Relaxed structures from a DFT study of Br on Ge's site in GeSi (F-43m)

They can include metastable forms and reference structures, such as a clean host or a free molecule. Learned potentials proposed many of the starting structures, and made any amorphous part.

A periodic cell (BrGe26Si27, charge -1), relaxed in DD-RSH-CAM:
54
Lattice="-8.3202 0 8.3202 0 8.3202 8.3202 -8.3202 8.3202 0" pbc="T T T"
Ge -2.815 0.059 2.833
Ge -5.538 2.831 2.78
Ge -8.335 5.458 2.906
Si -6.945 7.024 4.098
Si -4.155 4.249 4.165
Si -9.694 9.774 4.167
Ge -5.486 0.058 5.505
Ge -5.514 5.688 5.521
Ge -8.325 8.35 5.541
Ge -2.768 2.84 5.554
Ge -11.074 5.536 5.567
Ge -8.279 2.766 5.66
Si -6.882 4.281 6.897
Si -9.705 6.97 6.936
Si -4.09 7.026 6.948
Si -6.921 9.73 6.932
Si -12.474 9.773 6.947
Si -9.683 12.527 6.957
Ge -5.636 2.774 8.301
Ge -13.734 5.456 8.306
Ge -2.888 5.473 8.344
Ge -8.313 5.583 8.327
Ge -11.1 8.35 8.318
Ge -5.529 8.35 8.335
Ge -8.314 11.102 8.326
Ge -10.979 2.762 8.36
Br -8.271 15.367 8.369
Si -15.664 9.729 9.299
Si -12.545 7.024 9.697
Si -6.921 6.97 9.718
Si -9.708 9.73 9.72
Si -4.15 9.767 9.707
Si -12.549 12.402 9.733
Si -6.942 12.517 9.699
Si -9.744 4.28 9.757
Si -9.99 14.989 10.006
Ge -14.063 8.489 10.899
Ge -8.34 2.779 11.005
Ge -5.549 5.543 11.091
Ge -11.12 5.688 11.125
Ge -8.304 8.351 11.111
Ge -11.121 11.054 11.136
Si -15.227 12.405 12.413
Si -9.691 7.025 12.548
Si -12.478 9.591 12.483
Si -6.932 9.767 12.49
Si -12.47 15.24 12.49
Si -9.717 12.391 12.573
Ge -8.296 5.475 13.752
Ge -13.825 11.054 13.84
Ge -10.89 8.484 14.069
Si -14.955 14.989 14.97
Si -12.386 12.389 15.245
Si -9.272 9.706 15.686

A periodic cell (BrGe26Si27, charge -2, net moment 1 μB), relaxed in DD-RSH-CAM:
54
Lattice="-8.3202 0 8.3202 0 8.3202 8.3202 -8.3202 8.3202 0" pbc="T T T"
Ge -2.807 0.074 2.824
Ge -5.543 2.836 2.775
Ge -8.338 5.47 2.91
Si -6.931 7.029 4.091
Si -4.154 4.25 4.166
Si -9.685 9.792 4.155
Ge -5.495 0.074 5.515
Ge -5.521 5.683 5.532
Ge -8.323 8.354 5.534
Ge -2.761 2.843 5.562
Ge -11.079 5.534 5.561
Ge -8.319 2.75 5.682
Si -6.886 4.253 6.902
Si -9.705 6.971 6.936
Si -4.081 7.035 6.936
Si -6.92 9.738 6.931
Si -12.485 9.791 6.958
Si -9.683 12.555 6.956
Ge -10.958 2.747 8.319
Ge -5.659 2.756 8.342
Ge -13.73 5.467 8.305
Ge -2.892 5.481 8.349
Ge -8.311 5.575 8.329
Ge -11.106 8.353 8.319
Ge -5.521 8.355 8.334
Ge -8.314 11.118 8.327
Br -8.297 15.308 8.342
Si -15.663 9.644 9.297
Si -12.55 7.029 9.712
Si -6.919 6.973 9.721
Si -9.709 9.738 9.721
Si -4.139 9.786 9.699
Si -12.548 12.399 9.721
Si -6.94 12.545 9.702
Si -9.739 4.253 9.754
Si -10.002 15 10.019
Ge -14.061 8.519 10.9
Ge -8.3 2.757 10.982
Ge -11.108 5.683 11.12
Ge -8.304 8.356 11.12
Ge -11.128 11.053 11.144
Ge -13.864 13.858 11.097
Si -15.239 12.4 12.413
Si -12.477 9.572 12.483
Si -6.938 9.787 12.502
Si -12.471 15.262 12.49
Si -9.703 7.035 12.559
Si -9.704 12.39 12.571
Ge -8.289 5.484 13.747
Ge -13.817 11.053 13.833
Ge -10.894 8.523 14.067
Si -14.939 14.998 14.959
Si -12.389 12.389 15.257
Si -9.277 9.63 15.684

A periodic cell (BrGe26Si27, net moment 1 μB), relaxed in DD-RSH-CAM:
54
Lattice="-8.3202 0 8.3202 0 8.3202 8.3202 -8.3202 8.3202 0" pbc="T T T"
Ge -2.761 2.757 0.004
Br -7.988 7.93 0.32
Ge -2.82 0.024 2.795
Ge -0.025 2.779 2.772
Ge -8.33 5.514 2.817
Ge -2.773 5.546 2.774
Ge -5.499 8.312 2.821
Si -4.164 4.168 4.157
Si -6.941 6.943 4.162
Si -9.715 9.708 4.164
Ge -5.526 0.027 5.503
Ge -2.773 2.78 5.546
Ge -5.549 5.547 5.546
Ge -8.324 8.321 5.55
Ge -2.75 8.314 5.572
Ge -5.54 11.083 5.551
Si -6.945 4.174 6.925
Si -9.712 6.937 6.929
Si -4.165 6.942 6.934
Si -12.474 9.71 6.926
Si -6.938 9.715 6.935
Si -9.706 12.495 6.936
Ge -5.547 2.782 8.291
Ge -13.818 5.508 8.316
Ge -2.805 5.53 8.316
Ge -8.322 5.551 8.319
Ge -11.09 8.321 8.317
Ge -5.554 8.318 8.319
Ge -8.322 11.099 8.319
Si -9.714 4.173 9.698
Si -12.476 6.942 9.701
Si -6.934 6.937 9.708
Si -9.707 9.716 9.705
Si -4.177 9.723 9.699
Si -12.493 12.466 9.715
Si -6.946 12.509 9.696
Si -15.102 9.844 9.851
Si -9.905 15.108 9.899
Ge -5.554 5.537 11.09
Ge -8.322 8.318 11.088
Ge -11.091 11.085 11.1
Ge -5.56 11.11 11.084
Si -9.706 6.943 12.478
Si -12.452 9.705 12.508
Si -6.945 9.724 12.466
Si -15.248 12.464 12.472
Si -9.706 12.46 12.505
Si -12.485 15.244 12.479
Ge -8.324 5.532 13.84
Ge -8.322 11.078 13.88
Ge -11.092 13.855 13.869
Si -15.052 15.106 15.062
Si -9.729 9.754 15.236
Si -12.452 12.456 15.255

A periodic cell (BrGe26Si27, charge -3), relaxed in DD-RSH-CAM:
54
Lattice="-8.3202 0 8.3202 0 8.3202 8.3202 -8.3202 8.3202 0" pbc="T T T"
Ge -2.654 2.674 0.043
Ge -0.04 2.669 2.658
Ge -5.568 2.874 2.754
Ge -8.374 5.575 2.808
Si -6.946 7.039 4.091
Si -4.175 4.266 4.173
Si -9.779 9.739 4.15
Ge -5.546 5.696 5.543
Ge -8.345 8.369 5.535
Ge -5.581 0.273 5.585
Ge -2.756 2.881 5.572
Ge -11.104 5.516 5.591
Ge -8.397 2.802 5.682
Si -6.917 4.26 6.917
Si -9.725 6.978 6.932
Si -4.092 7.037 6.944
Si -6.931 9.742 6.935
Si -9.677 12.598 6.948
Si -12.483 9.884 7
Br -8.115 15.242 8.1
Ge -13.711 5.475 8.287
Ge -8.342 5.584 8.342
Ge -11.117 8.38 8.314
Ge -5.532 8.364 8.347
Ge -8.317 11.147 8.318
Ge -5.68 2.803 8.402
Ge -2.806 5.572 8.374
Si -15.669 9.579 9.296
Si -12.553 7.043 9.707
Si -6.933 6.975 9.728
Si -9.716 9.772 9.717
Si -12.515 12.486 9.71
Si -6.946 12.596 9.679
Si -9.751 4.22 9.755
Si -4.145 9.734 9.777
Si -9.808 15.315 9.807
Ge -14.051 8.533 10.916
Ge -11.114 5.677 11.111
Ge -8.317 8.378 11.118
Ge -11.135 11.1 11.138
Ge -13.916 13.831 11.11
Ge -11.232 16.556 11.239
Si -15.3 12.333 12.367
Si -12.478 9.603 12.486
Si -6.999 9.879 12.483
Si -9.706 12.486 12.514
Si -9.711 7.041 12.551
Si -12.718 15.164 12.715
Ge -8.285 5.473 13.708
Ge -13.83 11.069 13.84
Ge -10.916 8.53 14.055
Si -14.588 14.784 14.584
Si -12.358 12.339 15.307
Si -9.296 9.579 15.675

A periodic cell (BrGe26Si27, charge +1, net moment 2 μB), relaxed in DD-RSH-CAM with forces of up to 0.11 eV/Å left:
54
Lattice="-8.3202 0 8.3202 0 8.3202 8.3202 -8.3202 8.3202 0" pbc="T T T"
Ge -2.772 2.795 0.061
Ge -5.498 5.51 0.053
Ge -5.525 2.759 2.794
Ge -0.006 2.789 2.795
Ge -8.272 5.512 2.817
Ge -2.766 5.542 2.794
Ge -11.092 8.34 2.811
Ge -5.538 8.29 2.781
Si -4.144 4.156 4.176
Si -6.923 6.943 4.185
Si -9.682 9.71 4.184
Ge -0.011 5.516 5.528
Ge -13.828 8.341 5.549
Ge -2.798 8.288 5.523
Ge -8.264 2.79 5.551
Ge -11.078 5.538 5.56
Ge -5.528 5.543 5.552
Ge -8.308 8.315 5.567
Ge -11.076 11.088 5.561
Ge -5.541 11.08 5.551
Si -9.698 6.935 6.94
Si -6.922 9.712 6.942
Si -6.916 4.189 6.954
Si -4.163 6.941 6.953
Si -12.452 9.71 6.956
Si -9.686 12.477 6.952
Br -0.179 8.007 8.172
Ge -5.522 2.792 8.307
Ge -2.797 5.509 8.306
Ge -8.309 5.559 8.33
Ge -11.07 8.315 8.331
Ge -5.549 8.315 8.332
Ge -8.31 11.079 8.331
Si -9.683 4.19 9.726
Si -12.452 6.943 9.719
Si -6.919 6.933 9.722
Si -9.698 9.711 9.72
Si -4.16 9.693 9.717
Si -12.481 12.473 9.722
Si -6.921 12.455 9.72
Si -15.11 9.866 9.841
Si -9.853 15.086 9.87
Ge -8.308 8.316 11.093
Ge -11.091 11.079 11.1
Ge -13.862 13.856 11.102
Si -9.686 6.943 12.479
Si -12.486 9.703 12.476
Si -6.922 9.695 12.481
Si -15.241 12.474 12.484
Si -9.709 12.465 12.494
Si -12.47 15.243 12.49
Si -9.881 9.89 15.087
Si -15.074 15.081 15.111
Si -12.464 12.467 15.251

A periodic cell (BrGe26Si27, charge +1), relaxed in DD-RSH-CAM:
54
Lattice="-8.3202 0 8.3202 0 8.3202 8.3202 -8.3202 8.3202 0" pbc="T T T"
Ge -2.78 2.775 0.049
Ge -5.511 5.513 0.018
Ge -2.803 0.015 2.812
Ge -5.548 2.774 2.774
Ge -0.023 2.784 2.802
Ge -8.305 5.514 2.808
Ge -2.768 5.526 2.782
Ge -5.522 8.261 2.798
Si -4.155 4.149 4.165
Si -6.937 6.92 4.183
Si -9.702 9.697 4.18
Ge -5.508 0.015 5.518
Ge -8.274 2.772 5.541
Ge -8.325 13.837 5.534
Ge -11.079 5.535 5.56
Ge -5.539 5.525 5.551
Ge -8.314 8.31 5.56
Ge -2.769 8.251 5.552
Ge -11.083 11.09 5.555
Ge -5.542 11.071 5.558
Si -6.931 4.173 6.948
Si -9.701 6.933 6.939
Si -12.458 9.697 6.936
Si -6.932 9.702 6.943
Si -9.695 12.477 6.945
Si -4.173 6.916 6.953
Br -8.324 0.102 8.322
Ge -5.516 2.785 8.292
Ge -8.313 5.552 8.327
Ge -11.08 8.31 8.327
Ge -5.551 8.309 8.326
Ge -8.314 11.085 8.327
Ge -11.108 13.835 8.313
Si -9.691 4.173 9.711
Si -12.457 6.92 9.704
Si -6.924 6.929 9.716
Si -9.697 9.702 9.708
Si -4.175 9.697 9.718
Si -12.476 12.466 9.724
Si -6.934 12.482 9.706
Si -15.095 9.878 9.86
Si -9.908 15.093 9.908
Ge -8.314 8.309 11.089
Ge -11.083 11.071 11.098
Ge -13.867 13.85 11.094
Si -9.686 6.916 12.469
Si -12.463 9.7 12.498
Si -6.923 9.695 12.466
Si -15.237 12.465 12.486
Si -9.711 12.458 12.499
Si -12.475 15.224 12.486
Si -15.049 15.095 15.059
Si -9.806 9.827 15.159
Si -12.461 12.46 15.249

A periodic cell (BrGe26Si27, net moment 3 μB), relaxed in DD-RSH-CAM:
54
Lattice="-8.3202 0 8.3202 0 8.3202 8.3202 -8.3202 8.3202 0" pbc="T T T"
Ge -2.812 0.057 2.817
Ge -5.551 2.813 2.762
Ge -8.317 5.511 2.829
Si -4.155 4.193 4.159
Si -6.938 6.965 4.152
Si -9.697 9.741 4.177
Ge -5.494 0.058 5.502
Ge -11.085 5.536 5.548
Ge -5.539 5.579 5.541
Ge -8.295 2.781 5.56
Ge -2.754 2.819 5.556
Ge -8.32 8.331 5.551
Si -6.925 4.199 6.926
Si -9.709 6.947 6.927
Si -4.15 6.966 6.938
Si -12.453 9.743 6.935
Si -6.926 9.725 6.928
Si -9.679 12.524 6.955
Ge -11.077 2.785 8.339
Ge -5.551 2.79 8.296
Ge -13.808 5.511 8.32
Ge -2.82 5.52 8.32
Ge -8.315 5.566 8.318
Ge -11.084 8.332 8.315
Ge -5.547 8.332 8.322
Ge -8.315 11.096 8.318
Br -8.306 15.928 8.336
Si -9.707 4.199 9.707
Si -6.923 6.947 9.71
Si -12.481 6.963 9.697
Si -9.705 9.726 9.708
Si -4.173 9.739 9.702
Si -15.222 9.811 9.728
Si -12.497 12.461 9.706
Si -6.949 12.517 9.687
Si -9.915 15.099 9.923
Ge -8.336 2.788 11.08
Ge -11.091 5.579 11.095
Ge -13.889 8.341 11.064
Ge -8.311 8.333 11.087
Ge -11.103 11.08 11.104
Ge -13.866 13.858 11.088
Si -9.695 6.967 12.484
Si -12.479 9.681 12.477
Si -6.931 9.739 12.461
Si -15.248 12.461 12.457
Si -9.705 12.453 12.504
Si -12.475 15.256 12.479
Ge -8.313 5.522 13.815
Ge -11.065 8.346 13.889
Ge -13.852 11.082 13.853
Si -15.028 15.101 15.039
Si -9.728 9.803 15.23
Si -12.452 12.456 15.25

A periodic cell (BrGe26Si27, charge +1), relaxed in HSE06 with forces of up to 0.17 eV/Å left:
54
Lattice="-8.3202 0 8.3202 0 8.3202 8.3202 -8.3202 8.3202 0" pbc="T T T"
Ge -2.796 2.777 0.031
Ge -0.04 2.781 2.778
Ge -2.786 5.53 2.769
Ge -5.545 8.266 2.778
Si -4.165 4.146 4.154
Si -6.958 6.923 4.167
Si -9.719 9.695 4.162
Ge -8.292 2.782 5.525
Ge -5.553 5.527 5.531
Ge -0.017 5.518 5.516
Ge -8.33 8.312 5.547
Ge -2.8 8.259 5.525
Ge -11.093 11.086 5.545
Ge -5.558 11.077 5.538
Si -6.947 4.182 6.931
Si -9.724 6.934 6.92
Si -4.19 6.919 6.937
Si -12.479 9.699 6.923
Si -6.945 9.706 6.926
Si -9.711 12.48 6.936
Ge -5.542 2.786 8.279
Ge -2.811 5.518 8.305
Ge -8.332 5.557 8.31
Ge -11.096 8.314 8.312
Ge -5.561 8.314 8.311
Ge -8.329 11.08 8.313
Ge -5.533 13.835 8.321
Br -16.567 8.34 8.35
Si -9.711 4.179 9.695
Si -12.476 6.925 9.686
Si -6.943 6.938 9.698
Si -9.72 9.708 9.698
Si -4.188 9.699 9.706
Si -12.499 12.47 9.708
Si -6.95 12.477 9.693
Si -15.133 9.856 9.823
Si -9.923 15.095 9.893
Ge -5.565 5.538 11.076
Ge -8.332 8.315 11.076
Ge -2.817 8.328 11.114
Ge -11.105 11.08 11.086
Ge -5.561 11.09 11.086
Ge -8.322 13.837 11.108
Si -9.704 6.924 12.456
Si -12.493 9.704 12.47
Si -6.941 9.695 12.459
Si -15.255 12.471 12.465
Si -9.727 12.469 12.477
Si -12.494 15.231 12.47
Ge -5.525 8.329 13.825
Ge -11.1 13.855 13.861
Si -15.071 15.103 15.049
Si -9.858 9.855 15.104
Si -12.485 12.468 15.234

A periodic cell (BrGe26Si27, charge +1), relaxed in DD-RSH-CAM with forces of up to 0.16 eV/Å left:
54
Lattice="-8.3202 0 8.3202 0 8.3202 8.3202 -8.3202 8.3202 0" pbc="T T T"
Ge -2.795 2.777 0.032
Ge -0.041 2.779 2.776
Ge -2.786 5.529 2.77
Ge -5.546 8.263 2.777
Si -4.165 4.145 4.155
Si -6.956 6.923 4.168
Si -9.719 9.695 4.162
Ge -8.29 2.781 5.527
Ge -5.552 5.527 5.532
Ge -0.019 5.519 5.517
Ge -8.329 8.312 5.547
Ge -2.8 8.257 5.525
Ge -11.093 11.085 5.545
Ge -5.558 11.077 5.537
Si -6.948 4.183 6.931
Si -9.725 6.936 6.92
Si -4.19 6.92 6.937
Si -12.479 9.699 6.923
Si -6.945 9.707 6.925
Si -9.711 12.479 6.935
Ge -5.543 2.785 8.277
Ge -2.811 5.518 8.303
Ge -8.331 5.559 8.31
Br -16.571 8.338 8.349
Ge -11.096 8.314 8.313
Ge -5.562 8.315 8.31
Ge -8.329 11.081 8.314
Ge -5.534 13.836 8.323
Si -9.71 4.181 9.694
Si -12.475 6.924 9.687
Si -6.943 6.939 9.7
Si -9.72 9.709 9.699
Si -4.187 9.699 9.705
Si -12.499 12.469 9.707
Si -6.949 12.476 9.695
Si -15.137 9.852 9.82
Si -9.918 15.097 9.889
Ge -5.565 5.537 11.077
Ge -8.332 8.316 11.076
Ge -2.816 8.329 11.114
Ge -11.105 11.08 11.086
Ge -5.559 11.089 11.087
Ge -8.319 13.837 11.108
Si -9.704 6.923 12.455
Si -12.494 9.703 12.469
Si -6.941 9.697 12.459
Si -15.257 12.471 12.465
Si -9.726 12.469 12.477
Si -12.494 15.231 12.47
Ge -5.526 8.33 13.826
Ge -11.099 13.855 13.861
Si -9.857 9.853 15.105
Si -15.076 15.106 15.055
Si -12.485 12.469 15.234

A periodic cell (BrGe26Si27, atomic moments summing to 0.4 μB), relaxed in r2SCAN with forces of up to 0.11 eV/Å left:
54
Lattice="-8.3202 0 8.3202 0 8.3202 8.3202 -8.3202 8.3202 0" pbc="T T T"
Br -0.321 0.31 0.375
Ge -8.289 5.502 2.791
Ge -5.524 8.292 2.779
Si -4.146 4.15 4.143
Si -9.678 9.696 4.122
Si -6.936 6.931 4.157
Ge -8.269 2.771 5.527
Ge -11.084 5.545 5.544
Ge -5.533 5.537 5.525
Ge -8.312 8.318 5.542
Ge -2.768 8.274 5.536
Ge -11.067 11.073 5.513
Si -6.915 4.179 6.925
Si -9.701 6.94 6.927
Si -4.161 6.918 6.935
Si -12.457 9.69 6.897
Si -6.926 9.708 6.931
Si -9.683 12.469 6.907
Ge -11.124 2.828 8.324
Ge -5.497 2.785 8.266
Ge -2.792 5.486 8.277
Ge -8.304 5.558 8.308
Ge -11.086 8.32 8.317
Ge -5.541 8.31 8.312
Ge -8.316 11.085 8.319
Si -9.69 4.182 9.698
Si -12.477 6.925 9.684
Si -6.922 6.937 9.708
Si -9.702 9.705 9.709
Si -4.141 9.698 9.691
Si -12.477 12.47 9.702
Si -6.913 12.48 9.685
Si -15.077 9.923 9.84
Si -9.929 15.015 9.894
Ge -8.299 2.833 11.119
Ge -11.086 5.548 11.084
Ge -8.312 8.316 11.092
Ge -11.089 11.085 11.097
Ge -5.532 11.079 11.073
Ge -13.857 13.862 11.086
Ge -11.12 16.621 11.116
Si -9.677 6.916 12.479
Si -12.476 9.704 12.493
Si -6.901 9.688 12.472
Si -15.242 12.509 12.494
Si -9.697 12.471 12.49
Si -12.488 15.252 12.49
Ge -13.865 11.095 13.868
Ge -16.603 13.881 13.886
Ge -13.866 16.608 13.87
Si -9.849 9.888 15.12
Si -12.489 12.506 15.248
Si -15.22 15.262 15.219
Ge -13.882 13.888 16.606
